Computed values

Task: estimate the HSE12s result for C<sub>10</sub>H<sub>10</sub>Cl<sub>2</sub>CdN<sub>6</sub>O<sub>2</sub> (P-1, no. 2) (P = 2 GPa).
Answer: theoretical minimum direct energy gap 3.780 eV

Task: estimate the B3LYP result for 10H-SiC (P3m1, no. 156).
Answer: theoretical minimum direct energy gap 4.879 eV
In experiments on SiC (cubic, F-43m), the smallest direct gap is 6.0 eV (300 K).

Q: What does evGW0@r2SCAN give for Rb<sub>2</sub>CsNbO<sub>4</sub> (I-42m, no. 121) ([001]–[100] shear strain: +1.5%)?
A: The theoretical minimum direct energy gap is 5.465 eV.

Task: estimate the PBEsol+D3(BJ) result for Si<sub>3</sub>CSe<sub>8</sub> (C2, no. 5).
Answer: theoretical minimum direct energy gap 1.611 eV

Q: What does evGW@r2SCAN give for GeO<sub>2</sub> (P2<sub>1</sub>/c, no. 14) (using the TiO<sub>2</sub> cell parameters)?
A: The theoretical minimum direct energy gap is 3.953 eV.
In the lab, unstrained GeO2 (rutile, P42/mnm) shows a band gap of 4.6 eV (single crystal, spectroscopic ellipsometry).

Task: estimate the HSE12 result for CdHg<sub>2</sub>ZnTe<sub>4</sub> (P-4m2, no. 115).
Answer: theoretical minimum direct energy gap 1.077 eV

Q: What does B1WC give for Ag<sub>3</sub>CuY<sub>4</sub>Te<sub>8</sub> (P-4, no. 81)?
A: The theoretical minimum direct energy gap is 2.590 eV.

Task: estimate the r2SCAN+D3(BJ) result for C<sub>7</sub>H<sub>7</sub>BrN<sub>2</sub>S (P-1, no. 2) (P = 2 GPa).
Answer: theoretical minimum direct energy gap 3.443 eV

Q: What does TASK give for CuAuBi<sub>2</sub>Te<sub>6</sub> (Cm, no. 8) (+2.4% uniaxial deformation along [001])?
A: The theoretical minimum direct energy gap is 0.529 eV.

Q: What does BEEF-vdW give for LiCr<sub>2</sub>IO<sub>6</sub> (R3, no. 146)?
A: The theoretical minimum direct energy gap is 1.564 eV.

Q: What does MS2 give for Sr<sub>3</sub>SiS (Pm-3m, no. 221)?
A: The theoretical minimum direct energy gap is 0.354 eV.

Q: What does HSEsol give for Ga<sub>3</sub>AlNP<sub>3</sub> (Pmm2, no. 25) (using the Ga<sub>3</sub>AlNAs<sub>3</sub> cell parameters)?
A: The theoretical minimum direct energy gap is 1.167 eV.